Computed values

* Cs2AcLaSe2S2 (space group P2/m): PET-MAD-S 1.6 (machine-learned potential) shear modulus (Hill average) 21.19 GPa, Young's modulus (Hill average) 52.59 GPa, highest zone-centre vibration of the computed cell 218.5 cm⁻¹, energy of mixing from Cs2AcLaS4 and Cs2AcLaSe4 in the P2/m structure 14.59 meV/atom, Poisson's ratio (Hill average) 0.241, longitudinal speed of sound in a polycrystal 3.518 km/s
* TiCuAu (space group I4mm): hybrid DFT (HSE06) (remark: doubtful: it includes the strain energy of another functional's geometry) energy of formation -0.30 eV per atom
* Au2ZnSnSTe3 (space group Cm): DFT (PBEsol) energy of formation -0.13 eV per atom
* MgNbNi2 (space group P4/mmm): r2SCAN+SOC (remark: doubtful) density of states within about 0.2 eV of the Fermi level 0.593 states/eV per atom
* Ta2CuAl5 (space group P4/mmm), on the lattice of Mo2CuAl5: hybrid DFT (HSE06) density of states within about 0.2 eV of the Fermi level 0.364 states/eV per atom
* ordered Ga0.6Al0.4As0.8Sb0.2 (space group R3m): TM volume 23.7 Å³ per atom
* Cs2YbCl4 (space group I4/mmm), 3 GPa: DFT (PBEsol) (remark: without LO-TO splitting) top optical phonon 308 cm⁻¹
* ordered W0.25Mo0.75C (space group Pmm2): DFT (r2SCAN) volume 10.4 Å³ per atom
* zirconium(III) nitride (space group P-62m), biaxially strained by -1.2% in the (0001) plane: DFT (r2SCAN) (remark: without LO-TO splitting) top optical phonon 711 cm⁻¹
* TbRu2B2 (space group I4/mmm), -1.5% uniaxial deformation along [110]: PBEsol+SOC net moment 1.21 μB per atom
* ordered Sc0.5Ga0.25Al0.25N (space group P4mm): DFT (PBEsol) (remark: doubtful: the gap is so narrow that the bands may be inverted) mean electron mass 0.22 electron masses
* LiClF2 (space group P63/mmc): DD-r2SCANH calculated band gap 5.93 eV
* YMnAl2 (space group Cmcm): DFT (r2SCAN) density of states within about 0.2 eV of the Fermi level 0.523 states/eV per atom, spin polarisation near the Fermi level -33.21 %, largest spin moment on one atom 3.727 μB
* Sc3RuAl3Sn2 (space group P-62m): hybrid DFT (HSE06) density of states within about 0.2 eV of the Fermi level 0.203 states/eV per atom
* ZrGa2 (space group P6/mmm), +1.5% shear strain between [0001] and [11-20]: DFT (PBEsol) (remark: doubtful) mean Fermi velocity 4.815 10⁵ m/s
* WCl6 (space group R-3), at 2 GPa: HSE06+D3 volume 23.9 Å³ per atom [experimental value: WCl6 (R-3) at ambient pressure: volume 25.50 Å³/atom (diffraction)]
* SiO2 (space group Cc), -0.8% biaxial strain in the (010) plane: DFT (PBEsol) static permittivity 4.0 [experimental value: unstrained SiO2 (amorphous, fused quartz): static permittivity 3.78 (at 1 kHz)]
* InTl2 (space group I4/mmm): rMS-RPBEl volume 28.9 Å³ per atom
* ordered PbGe0.5Sn0.5 (space group P-4m2): DFT (PBEsol) elastic Debye temperature 151.9 K
* La2HfZrO7 (space group Cm): DFT (PBEsol) mean electron mass 0.53 electron masses
* CsAgAsCl6 (space group C2): DFT (PBEsol) lowest optical phonon at the zone centre (negative if imaginary) 25.54 cm⁻¹
* wurtzite gallium mononitride, under +1.5% shear between [0001] and [1-100]: PET-OMat-S (machine-learned potential) energy relative to the unstrained cell 0.852 meV/atom, shear stress 1.533 GPa
* Na6H4IBr (space group C2/m): hybrid DFT (HSE06) bulk modulus 18 GPa
* CrGa2 (space group P6/mmm): DFT (r2SCAN) volume 15.5 Å³ per atom
* ordered Sc0.75Al0.25N (space group Pm-3m), 8 GPa: DFT (PBEsol) lowest optical phonon at the zone centre (negative if imaginary) 114.6 cm⁻¹
* Sc3Cu2Zn (space group P4/mmm), -1% uniaxial deformation along [110]: hybrid DFT (HSE06) volume 17.8 Å³ per atom
* ordered Al0.25In0.75P (space group P-43m): hybrid DFT (HSE06) calculated smallest direct gap 2.059 eV [experimental value: Al0.25In0.75P (alloy, P63mc): band gap 2.05 eV (nanostructure, 300 K, cathodoluminescence)]
* Cu2CdSiS2Te2 (space group C2), -1% uniaxial strain along [001]: DFT (LDA) energy relative to the unstrained cell 0.360 meV/atom, uniaxial stress, positive in tension -0.510 GPa
* Ga6P4AsSb (space group P3m1): DFT (PBEsol) bulk modulus 73 GPa
* ordered CdSn0.5Ge0.5P2 (space group I-4), biaxially strained by +3.6% in the (100) plane: OFR2 calculated band gap 0.42 eV
* PtIn4 (space group Pm-3m): hybrid DFT (HSE06) calculated band gap 0.00 eV
* TaGaSCl4 (space group C2): rVV10 bulk modulus 19 GPa